Calculated properties

| Compound | Symmetry | System | Method | Result | observed |
|---|---|---|---|---|---|
| delta-Ni2Al3 | P-3m1, trigonal | -0.8% uniaxial strain along [0001] | EAM (force field) | energy relative to the unstrained cell 0.271 meV/atom; uniaxial stress, positive in tension -0.707 GPa | - |
| Se2S | C2, monoclinic | -1% biaxial strain in the (001) plane | PBE+D3(BJ) | lattice constant a 6.826 Å; lattice constant b 4.199 Å; lattice constant c 4.924 Å; density 4.473 g/cm³; mean distance to the nearest neighbour 2.272 Å; shortest distance from Se to its first shell of neighbours 2.272 Å | - |
| ceric oxide (CeO2) | P4_2/mnm, tetragonal | - | B3LYP | calculated smallest direct gap 4.061 eV | CeO2 (cubic fluorite, Fm-3m): smallest direct gap = 3.27 eV (powder, UV-vis absorption) |
| tetragonal perovskite VPbO3 | - | spins alternating (100) planes | PBE+D3(BJ) | largest spin moment on one atom 0.908 μB | - |
| In2SeS | R3m, rhombohedral | - | SevenNet-l3i5+D3(BJ) (machine-learned potential) | elastic constant C44 8.04 GPa | - |
| In2Fe6Tb3 | Im-3m, cubic | - | GGA-PBE | formation energy -0.01 eV per atom | - |
| diantimony tritelluride (Sb2Te3) | R-3m, rhombohedral | +2% biaxial strain in the (0001) plane | r²SCAN+D3(BJ) | energy relative to the unstrained cell 5.827 meV/atom; mean in-plane stress, positive in tension 1.410 GPa | - |
| ZnMgO2 | R3m, rhombohedral | - | GGA-PBEsol | volume 11.9 Å³ per atom | - |
| SnNi5Er | Pnma, orthorhombic | - | GGA-PBE | formation energy -0.38 eV per atom | - |
| vanadium(IV) selenide (VSe2) | P-3m1, trigonal | - | LDA (VWN) | density of states within about 0.4 eV of the Fermi level 0.672 states/eV per atom; largest spin moment on one atom 0.000 μB | - |
| GaPbNi4Mn2 | R-3m, rhombohedral | - | MACE-MPA-0 (machine-learned potential) | shear modulus (Hill average) 35.79 GPa; Young's modulus (Hill average) 98.18 GPa; elastic constant C11 234.5 GPa; elastic constant C12 97.47 GPa; elastic constant C13 93.38 GPa; elastic constant C33 145.0 GPa | - |
| MgCd2Se3 | Cmc21 | - | r²SCAN | volume 28.0 Å³ per atom | - |